Computed values

formula	symmetry	system	method	remark	result	experiment
BaSr₂TiMoO₈	R3m	-	PBEsol	doubtful	hole effective mass (harmonic mean over directions) 1.535 mₑ	-
InAlSb$_{2}$	P3m1	-1.5% isotropic strain within the (0001) plane	r²SCAN	doubtful	conduction-band effective mass 0.17 mₑ	-
MgSc2ZrO6	P4/mmm	-	SevenNet-0+D3(BJ) (machine-learned potential)	-	cell volume per atom 12.4 Å³/atom	-
NaLiBa$_{2}$As$_{2}$	P$\bar{6}$2m	-	PBEsol	-	conduction-band effective mass 0.18 mₑ	-
high quartz (SiO$_{2}$)	-	+2.4% isotropic strain within the (0001) plane	PBE	doubtful: the differences between the cells may be largely numerical noise or rounding	hole effective mass (harmonic mean over directions) 2.463 mₑ	-
InGaSe$_{2}$	R3m	-	r2SCAN+D3(BJ)	without LO-TO splitting	top zone-centre optical mode 270 cm⁻¹	-
L10 NiCu	P4/mmm	-0.5% strain applied along the [110] axis	LDA	-	mean strain normal to the load axis 0.212 %	-
Fe$_{3}$Ni$_{4}$	C2/m	-3% isotropic strain within the (100) plane	PBE	-	calculated VBM–CBM gap 0.00 eV	-
Ga$_{4}$Te$_{2}$SeS	P3m1	-	PBE+D3(BJ)	-	cell volume per atom 26.6 Å³/atom	-
BaSnSO$_{6}$	F$\bar{4}$3m	-	r²SCAN	-	lowest zone-center optical phonon frequency (negative if imaginary) -136.1 cm⁻¹	-
InAuCuSn	P3m1	-	MACE-MPA-0 (machine-learned potential)	without LO-TO splitting	top zone-centre optical mode 183 cm⁻¹	-
rocksalt ScSb	-	-	SevenNet-0 (machine-learned potential)	without LO-TO splitting	top zone-centre optical mode 135 cm⁻¹	-
sulvanite-type Cu$_{3}$NbS$_{4}$	-	+2% strain along [001], no Poisson relaxation	LDA	without LO-TO splitting	top zone-centre optical mode 441 cm⁻¹	unstrained Cu3NbS4 (P-43m): highest zone-centre phonon = 440 cm⁻¹ (infrared reflectivity)
SeF$_{4}$	P2$_{1}$2$_{1}$2$_{1}$	-	PBE+D3(BJ)	-	D$_{calc}$ 3.209 g/cc; average distance from each atom to its closest neighbor 1.795 Å; a-axis lattice constant 5.273 Å; cell parameter along the b axis 5.707 Å; c lattice constant 10.66 Å; avg. NN distance at the Se site (5 neighbors) 1.944 Å	-
NaMg$_{14}$Nb	P$\bar{6}$m2	-	SCAN	-	heat of formation 0.10 eV per atom	-
MnCo$_{2}$Ni	Pmma	-	PET-OMat-S (machine-learned potential)	-	K$_{0}$ 95 GPa	-